crystal  space group  expt.  theory  remark  result
SnPtPdSc  F-43m  -  HSE06  -  elastic modulus C44 66.46 GPa; Poisson's ratio (Voigt–Reuss–Hill average) 0.387
SrLi4Sb2  R-3m  -  PET-MAD-S 1.6 (machine-learned potential)  -  elastic modulus C44 19.05 GPa; Poisson's ratio (Voigt–Reuss–Hill average) 0.169; polycrystalline P-wave velocity 4.199 km s⁻¹; polycrystalline shear wave velocity 2.651 km s⁻¹; Debye temperature from elastic constants 304.4 K
Zn2RuLu  I4/mmm  -  PET-OMAD-S (machine-learned potential)  -  elastic modulus C44 67.93 GPa; Poisson's ratio (Voigt–Reuss–Hill average) 0.364; polycrystalline P-wave velocity 4.165 km s⁻¹; polycrystalline shear wave velocity 1.928 km s⁻¹; Debye temperature from elastic constants 257.9 K
Ga3BP4  R3m  -  GFN1-xTB (tight binding)  -  elastic modulus C44 39.10 GPa; Poisson's ratio (Voigt–Reuss–Hill average) 0.291; calculated Vickers hardness (empirical relation) 6.072 GPa; polycrystalline P-wave velocity 6.179 km s⁻¹; polycrystalline shear wave velocity 3.353 km s⁻¹; Debye temperature from elastic constants 410.6 K
WTiC  I4_1md  -  SevenNet-l3i5 (machine-learned potential)  doubtful: it relaxed to a cell whose proportions differ from the given one's by over 8%  elastic modulus C44 91.12 GPa; Poisson's ratio (Voigt–Reuss–Hill average) 0.351; polycrystalline P-wave velocity 5.508 km s⁻¹; polycrystalline shear wave velocity 2.642 km s⁻¹; Debye temperature from elastic constants 379.6 K
Bi2O2Te  I4/mmm  -  r2SCAN  -  elastic modulus C44 23.82 GPa; Poisson's ratio (Voigt–Reuss–Hill average) 0.307; polycrystalline P-wave velocity 3.677 km s⁻¹; polycrystalline shear wave velocity 1.940 km s⁻¹; Debye temperature from elastic constants 236.4 K
Cs2CdO2  I4/mmm  -  MACE-MPA-0 (machine-learned potential)  -  elastic modulus C44 4.30 GPa; Poisson's ratio (Voigt–Reuss–Hill average) 0.342; polycrystalline P-wave velocity 2.347 km s⁻¹; polycrystalline shear wave velocity 1.149 km s⁻¹; Debye temperature from elastic constants 123.5 K
Ir6CrTi  P4/mmm  -  PET-OMat-S (machine-learned potential)  -  elastic modulus C44 246.0 GPa; Poisson's ratio (Voigt–Reuss–Hill average) 0.230; polycrystalline P-wave velocity 5.485 km s⁻¹; polycrystalline shear wave velocity 3.247 km s⁻¹; Debye temperature from elastic constants 442.0 K
Li2KSbS4  I-42m  -  SevenNet-0 (machine-learned potential)  -  elastic modulus C44 10.72 GPa; Poisson's ratio (Voigt–Reuss–Hill average) 0.299; polycrystalline P-wave velocity 3.636 km s⁻¹; polycrystalline shear wave velocity 1.946 km s⁻¹; Debye temperature from elastic constants 222.4 K
Hg4CdMg2Te7  R3m  -  PBEsol  -  elastic modulus C44 11.16 GPa; Poisson's ratio (Voigt–Reuss–Hill average) 0.353; polycrystalline P-wave velocity 2.979 km s⁻¹; polycrystalline shear wave velocity 1.421 km s⁻¹; Debye temperature from elastic constants 146.7 K
InNi2PdSb  P3m1  -  MACE-MPA-0 (machine-learned potential)  -  elastic modulus C44 44.88 GPa; Poisson's ratio (Voigt–Reuss–Hill average) 0.335; polycrystalline P-wave velocity 4.265 km s⁻¹; polycrystalline shear wave velocity 2.124 km s⁻¹; Debye temperature from elastic constants 276.9 K
CuHg2AlSe4  I-4  -  PBEsol  -  elastic modulus C44 28.69 GPa; Poisson's ratio (Voigt–Reuss–Hill average) 0.349; polycrystalline P-wave velocity 3.604 km s⁻¹; polycrystalline shear wave velocity 1.737 km s⁻¹; Debye temperature from elastic constants 199.5 K
tetragonal PdO  -  -  PET-OMAD-S (machine-learned potential)  -  elastic modulus C44 28.81 GPa; Poisson's ratio (Voigt–Reuss–Hill average) 0.405; polycrystalline P-wave velocity 5.064 km s⁻¹; polycrystalline shear wave velocity 2.026 km s⁻¹; Debye temperature from elastic constants 295.8 K
AgKH3  I4/mmm  -  PBEsol  -  elastic modulus C44 24.45 GPa; frequency of the highest optical mode at Γ in the computed cell 1378 1/cm; Poisson's ratio (Voigt–Reuss–Hill average) 0.202; polycrystalline P-wave velocity 3.092 km s⁻¹; polycrystalline shear wave velocity 1.891 km s⁻¹; Debye temperature from elastic constants 266.2 K
Rh2Ti2AsP  P-4m2  -  SevenNet-0 (machine-learned potential)  -  elastic modulus C44 16.03 GPa; Poisson's ratio (Voigt–Reuss–Hill average) 0.443; polycrystalline P-wave velocity 5.038 km s⁻¹; polycrystalline shear wave velocity 1.618 km s⁻¹; Debye temperature from elastic constants 215.2 K
FeNb2  I4/mcm  -  MACE-MPA-0 (machine-learned potential)  -  elastic modulus C44 52.72 GPa; Poisson's ratio (Voigt–Reuss–Hill average) 0.366; polycrystalline P-wave velocity 5.563 km s⁻¹; polycrystalline shear wave velocity 2.560 km s⁻¹; Debye temperature from elastic constants 342.2 K
ZnCd5MgTe7  R3m  -  MACE-MPA-0 (machine-learned potential)  -  elastic modulus C44 10.47 GPa; Poisson's ratio (Voigt–Reuss–Hill average) 0.339; polycrystalline P-wave velocity 3.140 km s⁻¹; polycrystalline shear wave velocity 1.551 km s⁻¹; Debye temperature from elastic constants 157.8 K
Zr4O2SbS  P-6m2  -  PBEsol  -  elastic modulus C44 87.82 GPa; Poisson's ratio (Voigt–Reuss–Hill average) 0.323; polycrystalline P-wave velocity 5.771 km s⁻¹; polycrystalline shear wave velocity 2.950 km s⁻¹; Debye temperature from elastic constants 392.8 K
Sc4Y  I4/mmm  -  MACE-MPA-0 (machine-learned potential)  -  elastic modulus C44 39.81 GPa; Poisson's ratio (Voigt–Reuss–Hill average) 0.276; polycrystalline P-wave velocity 4.915 km s⁻¹; polycrystalline shear wave velocity 2.736 km s⁻¹; Debye temperature from elastic constants 305.6 K
FeRuHfSc  F-43m  -  PBEsol  -  elastic modulus C44 64.84 GPa; Poisson's ratio (Voigt–Reuss–Hill average) 0.302; polycrystalline P-wave velocity 5.207 km s⁻¹; polycrystalline shear wave velocity 2.773 km s⁻¹; Debye temperature from elastic constants 370.4 K
IrGe  R-3m  IrGe (Pnma): Debye temperature 160 K (polycrystal, calorimetric, T^3 term of normal-state low-temperature heat capacity)  PET-OMAD-S (machine-learned potential)  -  elastic modulus C44 60.46 GPa; Poisson's ratio (Voigt–Reuss–Hill average) 0.438; polycrystalline P-wave velocity 3.999 km s⁻¹; polycrystalline shear wave velocity 1.327 km s⁻¹; Debye temperature from elastic constants 176.3 K
ZnGaYLa  F-43m  -  HSE06  -  elastic modulus C44 50.82 GPa; Poisson's ratio (Voigt–Reuss–Hill average) 0.232; polycrystalline P-wave velocity 4.261 km s⁻¹; polycrystalline shear wave velocity 2.518 km s⁻¹; Debye temperature from elastic constants 284.1 K
VAu3  I4/mmm  -  SevenNet-l3i5 (machine-learned potential)  not the ground state; doubtful: it relaxed to a cell whose proportions differ from the given one's by over 8%  elastic modulus C44 50.87 GPa; Poisson's ratio (Voigt–Reuss–Hill average) 0.409; polycrystalline P-wave velocity 3.245 km s⁻¹; polycrystalline shear wave velocity 1.275 km s⁻¹; Debye temperature from elastic constants 166.6 K
SnInCu  F-43m  -  PBEsol  -  elastic modulus C44 22.16 GPa; Drude plasma energy ħω_p averaged over directions 7.846 eV; ρ0λ averaged over transport directions 9.584 10⁻¹⁶ Ω m²; Poisson's ratio (Voigt–Reuss–Hill average) 0.345; polycrystalline P-wave velocity 3.687 km s⁻¹; polycrystalline shear wave velocity 1.792 km s⁻¹
CsInBiH  P3m1  -  PET-MAD-S 1.6 (machine-learned potential)  -  elastic modulus C44 12.86 GPa; Poisson's ratio (Voigt–Reuss–Hill average) 0.254; polycrystalline P-wave velocity 2.565 km s⁻¹; polycrystalline shear wave velocity 1.474 km s⁻¹; Debye temperature from elastic constants 151.7 K
Sr3PBr3  Pm-3m  -  HSE06  -  elastic modulus C44 15.03 GPa; Poisson's ratio (Voigt–Reuss–Hill average) 0.237; polycrystalline P-wave velocity 4.056 km s⁻¹; polycrystalline shear wave velocity 2.382 km s⁻¹; Debye temperature from elastic constants 242.4 K
Sc4PS4  I4/m  -  SevenNet-0 (machine-learned potential)  -  elastic modulus C44 30.38 GPa; Poisson's ratio (Voigt–Reuss–Hill average) 0.283; polycrystalline P-wave velocity 6.233 km s⁻¹; polycrystalline shear wave velocity 3.429 km s⁻¹; Debye temperature from elastic constants 419.4 K
Ga3AlP2Bi2  P3m1  -  PET-MAD-S 1.6 (machine-learned potential)  -  elastic modulus C44 26.82 GPa; Poisson's ratio (Voigt–Reuss–Hill average) 0.265; polycrystalline P-wave velocity 4.095 km s⁻¹; polycrystalline shear wave velocity 2.316 km s⁻¹; Debye temperature from elastic constants 259.3 K
Au2InSb  R-3m  -  PET-OMAD-S (machine-learned potential)  -  elastic modulus C44 30.51 GPa; Poisson's ratio (Voigt–Reuss–Hill average) 0.422; polycrystalline P-wave velocity 2.892 km s⁻¹; polycrystalline shear wave velocity 1.063 km s⁻¹; Debye temperature from elastic constants 128.0 K
In2LaNC2  P-3m1  -  MACE-MPA-0 (machine-learned potential)  -  elastic modulus C44 47.84 GPa; Poisson's ratio (Voigt–Reuss–Hill average) 0.328; polycrystalline P-wave velocity 4.560 km s⁻¹; polycrystalline shear wave velocity 2.307 km s⁻¹; Debye temperature from elastic constants 308.7 K
Cu2Ta3  I4/mmm  -  SevenNet-l3i5 (machine-learned potential)  -  elastic modulus C44 61.19 GPa; Poisson's ratio (Voigt–Reuss–Hill average) 0.391; polycrystalline P-wave velocity 4.157 km s⁻¹; polycrystalline shear wave velocity 1.757 km s⁻¹; Debye temperature from elastic constants 235.6 K
B2 TlMg  Pm-3m  -  PBEsol  -  elastic modulus C44 9.57 GPa; Poisson's ratio (Voigt–Reuss–Hill average) 0.436